Calculated properties

Formula; Symmetry; System; lab value; Method; Remark; Bulk modulus [GPa]
InCuSe2; P6_3/mmc; -; InCuSe2 (chalcopyrite, I-42d): bulk modulus 53.6 GPa; GGA-PBE; -; 45
B2NP; P-6m2; -; -; rev-vdW-DF2; -; 90
Hg2CdMgTe4; Pmm2; -; -; PET-MAD-S 1.6 (machine-learned potential); -; 39
Ti2LaNaO6; Fm-3m; at 12 GPa; -; GGA-PBE; -; 232
BaLi4Se2I2; P4/mmm; -; -; PBE+D3; -; 23
4H-Ge; -; -; Ge (Fd-3m): bulk modulus 74 GPa (ultrasonic transit times to 6 GPa); DFT-LDA; -; 68
Co; Fm-3m; -; bulk modulus 187 GPa (fcc); DFT-LDA; -; 261
rhombohedral NbKO3; R3m; at 2 GPa; NbKO3 (orthorhombic, Amm2): bulk modulus 143 GPa (300 K, isothermal, Murnaghan fit up to 12 GPa, X-ray diffraction under pressure); MACE-MPA-0 (machine-learned potential); -; 110
GaInN2; P3m1; -; -; PET-OMAD-S (machine-learned potential); -; 150
Ni8CoFe2Mn; Pmmm; -; -; MACE-MPA-0 (machine-learned potential); -; 195
NbWMo2S8; Pmm2; -; -; GFN1-xTB (tight binding); -; 55
NiAu4; Im-3m; -; -; PET-OMat-S (machine-learned potential); -; 111
Cs2NaBiF6; Fm-3m; -; -; DFT-LDA; -; 46
Mn5PtNi4; P4/mmm; -; -; SevenNet-0 (machine-learned potential); -; 160
AlInO3; Pm-3m; -; -; SevenNet-l3i5 (machine-learned potential); -; 192
NbCrN2; R-3m; -; -; MACE-MPA-0 (machine-learned potential); -; 276
Ni4Pd4CoFe3; Pmm2; -; -; MACE-MPA-0 (machine-learned potential); -; 181
GaInSc8N10; P-1; -; -; MACE-MPA-0 (machine-learned potential); -; 189
Al2NiRh; P4/mmm; -; -; GGA-PBE; -; 175
InNaO; P4/mmm; -; -; MACE-MPA-0 (machine-learned potential); -; 61
HfSnS4; P-3m1; -; -; optB88-vdW; -; 39
Zn3HgCd2S6; P3m1; -; -; MACE-MPA-0+D3(BJ) (machine-learned potential); -; 65
spinel Hf3N4; -; -; Hf3N4 (I-43d): bulk modulus 227 GPa (powder, compression measurements); GGA-PBEsol; doubtful; 234
HgCdS2; P3m1; on the lattice of HgZnS2; -; PET-OMat-S (machine-learned potential); -; 88